Crystal	Space group	Case	Method	Remark	Result	experiment
monoclinic CsRbAuP	P2_1/m, no. 11	-	HSE06	-	calculated band gap 1.38 eV	-
tetragonal Al6As5Sb	P-4m2, no. 115	-	r²SCAN	doubtful	hole mass (harmonic mean over directions) 0.300 m_e	-
hexagonal BaZnBO3F	P-6, no. 174	+3% biaxial (11-20) strain at constant perpendicular cell length	RS-DDH	-	calculated smallest direct gap 7.404 eV	-
ScPdNi4	F-43m	+1.5% uniaxial strain along [110]	PBEsol	without LO-TO splitting	top optical phonon 375 cm⁻¹	-
rhombohedral NaLi2MoF6	R-3, no. 148	[0001] axis strained uniaxially by -3%	r²SCAN	-	lowest optical phonon at the zone centre (negative if imaginary) 118.5 cm⁻¹	-
orthorhombic GaAl2P2Sb	Imm2, no. 44	-	PBEsol	-	bulk modulus 73 GPa	-
trigonal Zr2PdAu3Al2	P3m1, no. 156	-	HSE06	-	calculated band gap 0.00 eV	-
rhombohedral LaBiFeAlO6	R3, no. 146	-	HSE03	not the ground state	calculated band gap 2.86 eV	-
orthorhombic LuSbO4	Cmmm, no. 65	-	HSE06	-	calculated smallest direct gap 3.065 eV; hole mass (harmonic mean over directions) 2.134 m_e	-
orthorhombic ordered Cd0.75Zn0.25Te	Amm2, no. 38	[100] axis strained uniaxially by +1.5%	bond-order (force field)	-	energy relative to the unstrained cell 1.029 meV/atom; uniaxial stress, positive in tension 0.686 GPa	-
orthorhombic Hf5Sc3In	Fmm2, no. 42	-	MACE-MPA-0 (machine-learned potential)	-	shear modulus (Hill average) 42.55 GPa; Young's modulus (Hill average) 108.6 GPa; highest zone-centre vibration of the computed cell 175.7 cm⁻¹; energy of mixing from Sc8In and Hf8In in the I4/mmm structure 23.27 meV/atom; Poisson's ratio (Hill average) 0.276; longitudinal speed of sound in a polycrystal 3.830 km/s	-
ZrTa2Pd3Zn6	Imm2	-	HSE06	-	volume 15.5 Å³ per atom	-
WZ aluminum arsenide	-	[0001] axis strained uniaxially by -2.4%	r²SCAN	-	lattice constant a 4.023 Å; lattice constant c 6.429 Å; density 3.756 g/cm³; mean distance to the nearest neighbour 2.435 Å; shortest distance from As to its first shell of neighbours 2.435 Å; longest distance from As to its first shell of neighbours 2.450 Å	unstrained AlAs (phase not stated): density = 3760 kg/m³ (4 K)
rhombohedral ordered Sn0.5Ge1.5SiN4	R-3m, no. 166	-	HSE06	-	calculated smallest direct gap 2.586 eV	-
orthorhombic CsRbLi4BiSb	Pmm2, no. 25	-	mBJ	-	mean electron mass 0.27 electron masses	-
cubic Cr6PdPtN2	Fm-3m, no. 225	-	MS-B86bl	-	energy of formation -0.06 eV per atom	-
ScInS2	R3m	-2.4% biaxial strain in the (0001) plane	PET-OMAD-S (machine-learned potential)	-	energy relative to the unstrained cell 7.878 meV/atom; mean in-plane stress, positive in tension -2.525 GPa	-
rhombohedral BiAuTe2	R-3m, no. 166	-	evGW@r2SCAN	-	calculated band gap 1.10 eV	-
tetragonal Sr2Ca2SbBiO	I4mm, no. 107	[001] axis strained uniaxially by +1%	MACE-MPA-0 (machine-learned potential)	-	volume 29.1 Å³ per atom	-
rhombohedral ordered Mg0.25Cd0.75S0.5Se0.5	R3m, no. 160	-	HSE06	-	lowest optical phonon at the zone centre (negative if imaginary) 31.51 cm⁻¹	-
trigonal SrP2O6 (strontium metaphosphate)	P-31m, no. 162	-	SCAN+rVV10	-	volume 10.8 Å³ per atom	SrP2O6 (P21/c): volume = 13.76 Å³/atom (diffraction)
monoclinic ordered MgSnSe1.5Te0.5	Cm, no. 8	under biaxial strain of -1% in the (100) plane	r²SCAN	-	longest distance from Sn to its first shell of neighbours 3.125 Å; strain normal to the (100) plane 0.755 %	-
MgRuGe2O6	C2/m	-	HSE06	doubtful	calculated band gap 1.27 eV	-
SrMg5N2Sb2	I4/mmm	-	LDA	-	highest zone-centre vibration of the computed cell 499.5 cm⁻¹	-
rhombohedral InAl3BSb5	R3m, no. 160	-	r²SCAN	-	density of states within about 0.2 eV of the Fermi level 0.033 states/eV per atom	-
CoNi7	Fm-3m	-	PBEsol	-	volume 10.4 Å³ per atom	-
orthorhombic ordered Al2Hf0.5Ti0.5O5	Amm2, no. 38	-	r²SCAN	-	hole mass (harmonic mean over directions) 1.066 m_e; highest zone-centre vibration of the computed cell 878.5 cm⁻¹	-
W3MoSe2Te6	P3m1	+1.2% uniaxial strain along [1-100]	HSE06	-	calculated band gap 0.53 eV	-
ZrTiNbN3	P312	-	optB86b-vdW	-	volume 11.1 Å³ per atom	-
tetragonal BaZnTiSe4	P4/nbm, no. 125	-	SevenNet-0 (machine-learned potential)	-	lowest optical phonon at the zone centre (negative if imaginary) 29.01 cm⁻¹	-
trigonal Cs2PbCl6 (cesium hexachloroplumbate(IV))	P-3m1, no. 164	-	PBEsol	doubtful	hole mass (harmonic mean over directions) 2.295 m_e	-
monoclinic ordered Hf0.5Zr0.5O2	Pc, no. 7	-	MACE-MPA-0 (machine-learned potential)	-	energy of mixing from HfO2 and ZrO2 in the P21/c structure 1.571 meV/atom	-